Calculated properties

LDA run on HgNiO2 (R-3m, No. 166) (remark: doubtful: it includes the strain energy of another functional's geometry) finished: enthalpy of formation = -0.99 eV atom⁻¹
GW (G0W0 from PBE) run on Mg2Si (Fm-3m, No. 225) finished: calculated E_g = 0.58 eV; vs experiment: band gap = 0.78 eV (optical indirect gap)
optB88-vdW run on TiWGe (P-62m, No. 189), -0.5% biaxial strain in the (11-20) plane finished: average DOS within approximately ±0.2 eV of the Fermi level = 0.863 states/eV per atom
PBEsol run on Al2PAs (R3m, No. 160) finished: min. optical phonon freq. at Γ (imag. as negative) = 85.19 cm^-1, orientationally averaged electronic relative permittivity ε_r,∞ = 8.897, isotropically averaged refractive index n(λ → ∞) = 2.983, Δn (n_e − n_o) = 0.000